DFT results

With LDA, we obtain for cubic HfCoNi₄ (F4̄3m, no. 216) a density of states within about 0.4 eV of the Fermi energy of 1.397 states/eV per atom, a spin polarization near the Fermi level of -49.29 % and a maximum site-projected spin moment of 1.437 μB.
With HSE12, we obtain for the (100) facet of stannite Cu₂HgGeS₄ (I4̄2m, no. 121) (10.9 Å film) a computed bandgap energy of 0.21 eV. When bulk Cu2HgGeS4 (high-temperature orthorhombic, Pmn21) is measured, the band gap is 1.6 eV.
Calculations on the (100) facet of tetragonal HfNi₇As₂ (I4/mmm, no. 139) (3.7 Å film) with HSE yield a density of states within about 0.2 eV of the Fermi energy of 0.171 states/eV per atom.
Calculations on the (100) facet of tetragonal CaPdAgSi₂ (I4̄m2, no. 119) (10.5 Å film) with r²SCAN yield an E_surf of 1.17 J/m^2.
Calculations on the (001) facet of tetragonal AuCu₃Al₂ (I4₁/amd, no. 141) (17.2 Å film) with HSE (remark: doubtful: it includes the strain energy of another functional's geometry) yield an E_surf of 1.65 J/m^2.
With LDA, we obtain for a Pt_Ir center in monoclinic MgIrP (P2₁/c, no. 14) (1 in 8) a density of states within about 0.4 eV of the Fermi energy of 0.233 states/eV per atom.
Calculations on a Ni_Cu center (site 1 of 3) in orthorhombic Cu₅In (Cmmm, no. 65) (1 in 30) with GGA-PBEsol yield a substitution energy of -0.19 eV.
Calculations on the (110) surface of MgPd5Ag4 (P4/mmm) (6.7 Å film) with r2SCAN+SOC (remark: doubtful: the cells may differ in a second way, such as a distortion that only some of them made, so their differences needn't come from the stated change) yield a density of states within about 0.2 eV of the Fermi energy of 0.247 states/eV per atom.
With r²SCAN, we obtain for a neutral Si vacancy (site 1 of 5) in SiSn (Imm2) (30-atom cell) an average displacement of first-nearest-neighbor atoms away from the defect site of -0.255 Å and a maximum host-atom displacement of 0.269 Å.
With LDA, we obtain for monoclinic ordered InAs₀.₄Sb₀.₆ (Cm, no. 8) (remark: doubtful: it includes the strain energy of another functional's geometry) a ΔE_f of -0.12 eV atom⁻¹.
With r²SCAN, we obtain for a neutral V_Zr center (site 2 of 2) in monoclinic Zr₃Cr₂N₅ (C2/m, no. 12) (30-atom cell) an average displacement of first-nearest-neighbor atoms away from the defect site of 0.087 Å and a maximum host-atom displacement of 0.108 Å.
With r²SCAN, we obtain for a Na_Ti center in L10 TiAl (1 in 16) a substitution energy of 2.30 eV.
Calculations on the (100) facet of tetragonal LaPdSb₂ (P4/nmm, no. 129) (8.9 Å film) with GGA-PBEsol yield a work function Φ of 3.78 eV.
With HSE12, we obtain for the (112̄0) facet of trigonal Y₃AsS₂ (P3̄m1, no. 164) (3.9 Å film) (remark: doubtful) a density of states within about 0.2 eV of the Fermi energy of 0.489 states/eV per atom.
With GGA-PBEsol, we obtain for cubic Ni₈N (Fm3̄m, no. 225) a V/N of 10.0 A^3/atom.
Calculations on the (010) surface of Sc2TiRu3Si3 (Amm2) (5.8 Å film) with vdW-DF3-opt2 yield a density of states within about 0.2 eV of the Fermi energy of 0.886 states/eV per atom.
With rev-vdW-DF2, we obtain for a N_C center in rhombohedral MgHf₂C (R3̄m, no. 166) (1 in 13) a density of states within about 0.4 eV of the Fermi energy of 0.425 states/eV per atom.
Calculations on hexagonal YCuZn (P6̄2m, no. 189) with PET-MAD-S 1.6 (machine-learned potential) yield a VRH shear modulus G of 34.35 GPa, a Young's modulus (Voigt–Reuss–Hill average) of 89.39 GPa, a C11 of 113.4 GPa, a C12 of 41.30 GPa, a C13 of 66.68 GPa and a C33 of 100.1 GPa.
With WC, we obtain for the (100) facet of orthorhombic ordered Mg₀.₄Cd₀.₄Hg₀.₂Te (Imm2, no. 44) (4.6 Å film) (remark: doubtful: it includes the strain energy of another functional's geometry) an E_surf of 0.30 J/m^2.
With DD-r2SCANH, we obtain for orthorhombic RbPS₃ (Immm, no. 71) a computed widest DOS gap near the Fermi level E_F of 4.253 eV and a computed ε(lowest unoccupied) − ε(highest occupied) of 4.253 eV.
Calculations on tetragonal V₄CrTe₄ (I4/m, no. 87) with MACE-MPA-0 (machine-learned potential) yield a ΔE_f of -0.26 eV atom⁻¹.
With r2SCAN+D4+SOC, we obtain for H2HgNCl (Pmma) a V/N of 15.0 A^3/atom.
Calculations on an Au_Pd center (site 1 of 4) in tetragonal Fe₂CoPd₉ (P4/mmm, no. 123) (1 in 36) with r²SCAN (remark: doubtful) yield a density of states within about 0.4 eV of the Fermi energy of 0.760 states/eV per atom.
With N12, we obtain for a Cd_Na center (site 1 of 2) in weberite-type Na₂NiGaF₇ (1 in 8) (remark: not the ground state; doubtful: it includes the strain energy of another functional's geometry) a substitution energy of 3.77 eV.
With r²SCAN, we obtain for a Ge_Al center (site 1 of 3) in tetragonal Pd₄NiAl₅ (P4/mmm, no. 123) (1 in 20) a substitution energy of 1.69 eV.
With HSE, we obtain for a C_O center (3-fold site) in M-YTaO₄ (3.12% C) a lattice parameter a of 7.010 Å, a b of 10.98 Å, a lattice parameter c of 5.060 Å, a mean dopant–nearest-neighbour distance of 2.091 Å and a relative change in mean atomic volume of 0.475 %.
With bond-order (force field), we obtain for orthorhombic CdZn₂Te₃ (Cmc2₁, no. 36) (remark: without LO-TO splitting) a highest phonon wavenumber at q = 0 (without LO–TO splitting) of 240 1/cm.
With GGA-PBEsol, we obtain for tetragonal BaAuNiSn₂ (P4/nmm, no. 129) a C44 of 26.55 GPa, an isotropic Poisson ratio (VRH) of 0.334, a longitudinal sound velocity v_l (polycrystalline) of 3.543 km/s, a polycrystalline transverse sound velocity of 1.768 km/s and a Debye temperature from elastic wave velocities of 207.4 K.
With r²SCAN, we obtain for Heusler TiCo₂Al (remark: doubtful: the average over energy may be far from the value at the Fermi level itself, and can even change the other way) a spin polarization near the Fermi level of 83.89 %.
With N12, we obtain for Br substituting for Te in skippenite (Bi2Se2Te) (R-3m) (1 in 7) a computed widest DOS gap near the Fermi level E_F of 0.636 eV and a computed ε(lowest unoccupied) − ε(highest occupied) of 0.000 eV. As measured, undoped Bi2Se2Te (alloy, R-3m) has a band gap of 0.25 eV (ARPES at 10-80 K).
With r²SCAN, we obtain for rhombohedral Sc₂Zn₃O₆ (R3m, no. 160) a lattice parameter a of 3.330 Å and a lattice parameter c of 41.72 Å.
Calculations on ZrNi4Ga (F-43m) with AM05 yield a density of states within about 0.4 eV of the Fermi energy of 0.835 states/eV per atom.